compound	symmetry	system	method	remark	result	expt.
AlGaIn6As8	R3m	-	HISS+SOC	-	computed electronic band gap 0.67 eV	-
ScRhPtIn	I-4m2	-	PET-OMat-S (machine-learned potential)	-	lowest zone-center optical phonon frequency (negative if imaginary) 112.5 cm^-1	-
Rb3KCl4F4	Amm2	-	HSE03	-	effective mass of electrons 1.59 m₀	-
Al3CoIr2	P4/mmm	-	optB88-vdW	-	magnetic moment per atom 0.05 Bohr magnetons per atom	-
Ti2RhPtAl2	P-6m2	-	r²SCAN	-	near-Fermi-level density of states (DOS, window half-width ≈ 0.2 eV) 0.572 states/eV per atom; VRH shear modulus G 42.64 GPa; E_Hill 118.1 GPa; C11 298.7 GPa; C12 146.3 GPa; C13 108.4 GPa	-
AsTaO4	Cmc21	-	r²SCAN	-	volume per atom 13.0 Å³ per atom	-
Ga2PbTe4	C2/m	-	HSE12s	doubtful	computed electronic band gap 0.32 eV	-
Ti4Pt4GeSi3	I-42m	-	PBEsol	-	C13 144.5 GPa; C33 240.1 GPa; C44 93.36 GPa; Poisson's ratio from the Hill-averaged bulk and shear moduli 0.322; longitudinal acoustic velocity (polycrystalline average) 5.398 km s⁻¹; transverse elastic wave velocity in the polycrystal 2.767 km s⁻¹	-
NaC	Immm	-	PBE0	-	computed electronic band gap 5.53 eV	-
CmPt2	Fd-3m	-	optB86b-vdW	-	magnetic moment per atom 2.32 Bohr magnetons per atom	-
Al4Co3Sc	Im-3m	-	MS-B86bl	-	magnetic moment per atom 0.21 Bohr magnetons per atom	-
α-ZnP2	P43212	-0.75% uniaxial strain along [001]	r²SCAN	-	computed smallest direct gap 1.682 eV	unstrained ZnP2 (P41212): smallest direct gap 2.46 eV (optical spectra)